Task: estimate the r2SCAN result for AlAgSSe [Cc].
Answer: volume 22.8 Å³ per atom

Task: estimate the EAM (force field) result for Zr2Al3 [Fdd2] (remark: doubtful: it relaxed to a cell whose proportions differ from the given one's by over 8%).
Answer: volume 20.0 Å³ per atom

Q: What does HSE06 give for Pt2RbS3 [R-3m]?
A: The volume is 24.6 Å³ per atom.

Task: estimate the PBEsol result for CuSrSF [P4/nmm].
Answer: volume 16.2 Å³ per atom
Experimentally, it has a volume of 16.94 Å³/atom (diffraction).